Computed values

V2MoPd9 (space group P4/mmm, No. 123)
functional: r²SCAN
density of states at the Fermi level: 0.66 per eV per atom

Zr5AgSn3 (space group P63/mcm, No. 193)
functional: r²SCAN
unscreened Drude ħω_p: 2.58 eV
minimum principal-axis bare plasma energy ħω_p,min: 1.55 eV
lowest plasmon energy: 16.09 eV
solar absorptance of an opaque sample: 47 %
daylight transmission at 10 nm thickness: 27 %
hyperbolic spectral bandwidth Δ(ħω): 0.00 eV

CoAs (space group Pnma)
functional: r²SCAN
normalized volume derivative of the magnetic moment, (V/M)(dM/dV): 2.84
bulk modulus B: 159 GPa
measured: bulk modulus = 123 GPa (MnP-type orthorhombic, high-pressure diffraction)

CdMoSbO6 (space group P42nm, No. 102)
functional: r²SCAN+U
shortest Mo–O distance: 1.91 Å
shortest Sb–O distance: 1.94 Å
shortest Cd–O distance: 2.16 Å

LaY2Si6 (space group P6/mmm)
functional: r²SCAN
optical absorption per unit volume of a small spherical particle in water between 400 and 700 nm: 16 μm²/μm³
optical absorption per unit volume of a small spherical particle in water between 700 and 1350 nm: 3.6 μm²/μm³

fibrous red phosphorus (space group P-1, No. 2)
functional: r²SCAN+rVV10
electron effective mass m* along a direction tilted 29° from the reciprocal axis b*: 0.55 m_0
electron mass in a direction 32° away from the perpendicular to the b–c plane: 1.7 m_0
electron effective mass in a direction tilted 35 degrees from the c axis: 5.2 m_0

LiSr2InB4O10 (space group P21/c)
functional: r²SCAN
electron density-of-states effective mass: 0.57 m_0
conduction band effective density of states N_c at room temperature: 1.1e+19 cm^-3
energy difference between the first and second conduction bands: 0.40 eV
hole effective mass m_h*: 19 m_0
valence-band density-of-states effective mass: 13 m_0
effective density of states in the valence band at room temperature: 1.2e+21 cm^-3

Mn2Ni4Zn2C (space group I4/mmm, No. 139)
functional: r²SCAN
density of states at the Fermi level: 0.20 per eV per atom

Mg2GaSn2 (space group Cmc21, No. 36)
functional: r²SCAN
shortest Mg–Sn distance: 2.99 Å
shortest Mg–Ga distance: 3.00 Å
closest Sn–Sn contact distance: 3.05 Å

Li4Ba3As4 (space group Immm)
functional: r²SCAN
shear modulus G: 27.1 GPa
Young's modulus E: 66.0 GPa
lateral contraction ratio ν: 0.22
density ρ: 4.58 g cm⁻³
bulk modulus B: 38.5 GPa
universal anisotropy factor A_U: 0.47

Mn3RhPt4 (space group Cmmm, No. 65)
functional: r²SCAN
magnetization M: 0.56 Bohr magnetons per atom

MoFe3 (space group P4/mmm, No. 123)
functional: r²SCAN
E_form: 0.10 eV atom⁻¹

Na3NdTb2S6 (space group C2/m, No. 12)
functional: r²SCAN
electron density-of-states effective mass: 1.4 m_0
conduction band effective density of states N_c at room temperature: 4e+19 cm^-3
energy difference between the first and second conduction bands: 0.39 eV
hole effective mass m_h*: 1.3 m_0
valence-band density-of-states effective mass: 2.9 m_0
effective density of states in the valence band at room temperature: 1.2e+20 cm^-3

NaUPd6 (space group P4/mmm, No. 123)
functional: r²SCAN
density of states at the Fermi level: 0.62 per eV per atom

WMnPt6 (space group P4/mmm)
functional: r²SCAN
W 5d orbital occupancy per atom: 4.8
centroid of the occupied W 5d PDOS (E_F = 0): -4.24 eV
Mn 3d orbital occupancy per atom: 5.4
centroid of the occupied Mn 3d PDOS (E_F = 0): -3.21 eV
Pt 5d orbital occupancy per atom: 9.0
centroid of the occupied Pt 5d PDOS (E_F = 0): -3.97 eV

In2Sn3Br8 (space group C2/m, No. 12)
functional: r²SCAN+rVV10
calculated bandgap energy: 1.81 eV